DFT results

formula, symmetry, system, expt., method, remark, result
MgNa2Cl4, Pbam, -, -, DD-RSH-CAM, -, computed DD-RSH-CAM minimum direct gap minus fundamental gap 0.01 eV
4-fold vacancy next to a single Sr atom in polar HfO2 (Δμ(O) = −2 eV), -, -, -, "VASP (PBEsol, Makov-Payne)", -, first-electron trap depth 1.27 eV; first-electron optical trap depth 2.41 eV; effective correlation energy U_eff 0.336 eV
BiLaO2Cl2, P21/m, -, -, DFT-r2SCAN, -, heat of formation -2.5 eV atom⁻¹
Hf5ScAs6Se12, P31m, -, -, DFT-r2SCAN, -, density 6.29 g/cc; cohesive energy E_c 4.63 eV atom⁻¹; DOS at the Fermi level 0.114 per eV per atom
"Si-doped AlGaN (30% Al, [Si] = 10^19.5 cm⁻³) grown at 1300 °C with Δμ(N) = −1 eV", -, -, -, HSE (32% exact exchange) defect energies with charge neutrality, -, log₁₀(n/cm⁻³) 19.46; log₁₀(([V_cat]_free + [V_cat]_bound)/cm⁻³) 17.97; donor supersaturation 0.357 eV
NiCo2Ta, Ama2, -, -, DFT-r2SCAN, the magnetic order is undecided, "largest site-resolved magnetic moment 1.26 μ_B; μ_0M_s 0.00 T; magnitude of the spin polarization at the Fermi level 0.0 %; lowest energy among non-FM spin configurations, referenced to FM -2 meV per magnetic atom"
KVO5Te, Pna21, -, -, DFT-r2SCAN, -, computed bandgap 2.7 eV
Ga4Cu6S9, P1, NSP calculation, -, DFT-r2SCAN, -, computed minimum direct band gap 0.84 eV
Fe2TaSi, Fm-3m, -, -, DFT-r2SCAN, -, "largest site-resolved magnetic moment 1.34 μ_B; μ_0M_s 0.00 T; magnitude of the spin polarization at the Fermi level 0.0 %; lowest energy among non-FM spin configurations, referenced to FM -92.7 meV per magnetic atom"
SnMo5, P4/nmm, -, -, "r2SCAN, with faces that a learned potential relaxed and DFT didn't", -, 5 nm particle formation energy from slabs optimized with a machine learning potential rather than DFT 0.350 eV atom⁻¹
Pd4Tl, I4/m, -, -, DFT-r2SCAN, -, heat of formation -0.2 eV atom⁻¹
(110)-oriented TaTi2 surface, I4/mmm, -, -, DFT-PBE, -, E_surf 2.0 J/m²
FeMnSr2O6, P63/mmc, -, -, r2SCAN+U, -, heat of formation -2.4 eV atom⁻¹
(10-2)-oriented Cu4K3Se4 surface, P2/m, -, -, DFT-PBE, -, E_surf 0.2 J/m²
ZrSeS, P2/m, (100) surface, -, r2SCAN+rVV10, -, E_surf 0.4 J/m²
CdIr2Se4, Fd-3m, -, -, DFT-HSE06, -, computed minimum direct band gap 1.77 eV
"Cu: the Cu(111) surface with 2 C and 2 O added, and 1 Cu removed, structure a79e5a", -, -, -, our DFT code (PBEsol), -, ΔE vs. initial structure -2.23 eV
matlockite-type SrClF, P4/nmm, -, volume 19.74 Å³/atom (diffraction), r2SCAN+rVV10, -, V/N 19 Å3/atom
MgNaF3, Cmcm, -, "MgNaF3 (perovskite, Pnma): shear modulus 46.7 GPa (298 K, Voigt-Reuss-Hill average)", DFT-r2SCAN, -, rigidity modulus 39 GPa; Young's modulus 98 GPa
Ni3NaO6, C2/m, -, -, DFT-r2SCAN, -, computed bandgap 0.6 eV
Mg2CaF6, Pbcn, -, -, DFT-r2SCAN, -, density 3.19 g/cc; formation energy with respect to competing phases 23 meV atom⁻¹; cohesive energy E_c 5.14 eV atom⁻¹
ZnPb2Ba2F10, I4/mmm, -, -, DFT-r2SCAN, -, net magnetization 0.0 μB per atom
Cu2LuLa, Fm-3m, -, -, "PBEsol, harmonic", -, "lowest non-acoustic phonon frequency at Γ using the PBEsol functional (negative values denote imaginary modes) 70 cm^-1; ω_max(Γ) (PBEsol, no NAC) 135 cm^-1; PBEsol frequency of the softest cell-doubling mode (negative values denote imaginary modes) 21 cm^-1; PBEsol minimum phonon frequency ω_min (negative if imaginary, otherwise set to 0) 0 cm^-1; ω_max (PBEsol phonons) 135 cm^-1; average phonon frequency (PBEsol) 86 cm^-1"
ThN2H2, P-3m1, -, -, r2SCAN+rVV10, -, net magnetization 0.0 μB per atom
"silicon (dopant: gallium, concentration: 10^19.8 atoms/cm³, growth temperature: 1200 °C)", -, -, -, our DFT code (r2SCAN), "in holes, at the solubility limit", log10 of the doping limit in cm⁻³ 20.51
"threefold N beside Nb in HfO2, 6 nm on 3.5 nm of SiO2", -, -, -, "Our DFT code (r2SCAN, Freysoldt)", -, program/erase window 2.00 V
Ir3Tb2Si5, Ibam, -, -, DFT-r2SCAN, -, heat of formation -1.1 eV atom⁻¹
Y6TeO12, R-3, -, -, DFT-HSE06, -, computed minimum direct band gap 4.91 eV
alpha-AgGaO2, R-3m, -, -, TASK, -, computed energy difference ΔE_g between the smallest direct and fundamental band gaps in TASK 1.22 eV
Sr3EuRhO6, R-3c, -, -, DFT-r2SCAN, -, net magnetization 0.0 μB per atom
(110)-oriented PtNiSi surface, Pnma, NSP calculation, -, DFT-r2SCAN, -, E_surf 1.8 J/m²
Lu3Si5/Si (doping 3 × 10²⁰ cm⁻³), -, -, -, DFT-PBEsol, -, ideal work of adhesion 2.77 J/m²